Formula	Symmetry	experimental value	Theory	Remark	Result
C3PO2	P1	-	r²SCAN+rVV10	-	E_form -0.93 eV per atom
Os3Ga2Ge3	P-1	-	r2SCAN meta-GGA	-	V/N 15.3 Å³/atom
Ta3I6Br	I4/m	-	HSE06 hybrid DFT	-	calculated band gap 1.38 eV
LaIr3PtBe4	P4/nmm	-	r2SCAN meta-GGA	-	incompressibility 160 GPa
Li2CdGeS4	Pmn2_1	band gap 3.1 eV (powder, diffuse reflectance)	HSE06 hybrid DFT	-	calculated band gap 3.51 eV
V3Re2F15	C2	-	r²SCAN+U	-	volumetric mass density 4.34 g/cm3; signed distance to the hull of all other phases (positive above) 75 meV/atom
CrO(OH)	P2_13	Cr2O3(H2O) (phase not stated): formation enthalpy -358 kcal/mol (298 K)	PBE+U	-	E_form -1.85 eV per atom
LiMnWCl6	C2	-	r²SCAN+U	-	V/N 23.6 Å³/atom
ThMnSi2	Cmcm	-	r2SCAN meta-GGA	-	maximum local moment m_max 3.27 Bohr magnetons; μ0M 0.00 T; magnitude of the spin polarization at the Fermi level 0.0 %; E(lowest non-FM order) − E(FM) -13.6 meV per magnetic atom
Ba2ZnN2	I4/mmm	-	r2SCAN meta-GGA	-	G 25 GPa; modulus of elasticity 65 GPa
Cs3MnBr5	I4/mcm	-	r²SCAN+rVV10	the magnetic order is undecided	maximum local moment m_max 4.32 Bohr magnetons; μ0M 0.00 T; E(lowest non-FM order) − E(FM) 0.0 meV per magnetic atom
AgMn2O4	Imma	-	r²SCAN+U	-	volumetric mass density 5.78 g/cm3
double perovskite Gd2MgTiO6	-	-	r2SCAN meta-GGA	-	magnetic moment 0.00 μB per atom
Li4Si	P-3m1	-	HSE06 hybrid DFT	-	calculated band gap 0.00 eV
BaZnS2	P3_121	-	r2SCAN meta-GGA	-	magnetic moment 0.00 μB per atom
Ra2HgWO6	R-3	-	r²SCANh	-	E_form -2.33 eV per atom
Rb2Mg(TeO3)2	R-3m	-	HSE06 hybrid DFT	-	calculated band gap 5.11 eV
WReCo2B2	Pmc21	-	r2SCAN meta-GGA	-	magnetic moment 0.00 μB per atom
YPd2	Fd-3m	-	r2SCAN meta-GGA	-	volumetric mass density 8.95 g/cm3; signed distance to the hull of all other phases (positive above) 99 meV/atom; cohesive energy of the solid 4.91 eV per atom; density of states at the Fermi level 0.42 per eV per atom
Hg2FeWO6	C2/m	-	r²SCAN+U	-	volumetric mass density 5.58 g/cm3
BaFe4S5	Imma	-	r²SCAN+rVV10	-	G 14 GPa; modulus of elasticity 37 GPa
LuFe4Ge2	Pnnm	-	GGA-PBE	-	magnetic moment 0.00 μB per atom
Tl3CrCl5	C2/c	-	r²SCAN+U+rVV10	-	volumetric mass density 5.78 g/cm3; signed distance to the hull of all other phases (positive above) 32 meV/atom
Li2TiO3	Immm	Li2TiO3 (A): formation enthalpy -1670.7 kJ/mol (298 K)	r2SCAN meta-GGA	-	E_form -2.85 eV per atom
MgSe	P4_2/mnm	MgSe (phase not stated): formation enthalpy -65.2 kcal/mol (298 K)	r²SCAN+rVV10	-	E_form -1.42 eV per atom
nepheline (NaAlSiO4)	P6_3	-	r2SCAN meta-GGA	-	high-frequency dielectric constant ε∞ (r2SCAN) 2.39
UHf2ZrN4	P-6m2	-	r2SCAN meta-GGA	-	volumetric mass density 12.28 g/cm3; cohesive energy of the solid 7.23 eV per atom; density of states at the Fermi level 0.337 per eV per atom
Nb6RhAu	Pm-3	-	GGA-PBE	-	V/N 17.6 Å³/atom
Sr3TiO5	P4/mmm	-	the RPA on formation and cohesion (on PBEsol's orbitals)	-	RPA atomization energy per atom 5.52 eV per atom
rock-salt CdTe	Fm-3m	CdTe (F-43m): volume 34.01 Å³/atom (diffraction)	r2SCAN meta-GGA	-	V/N 28.1 Å³/atom
TlInS2-III	P6_3/mmc	TlInS2 (layered, C2/c): band gap 2.28 eV (fundamental absorption edge)	r²SCANh	-	calculated band gap 1.10 eV
KAuO2	Pmmm	density 7.06 g/cm³ (X-ray powder diffraction)	HSE06 hybrid DFT	-	calculated smallest direct band-gap energy Eg,dir 3.52 eV; volumetric mass density 6.83 g/cm3; signed distance to the hull of all other phases (positive above) 27 meV/atom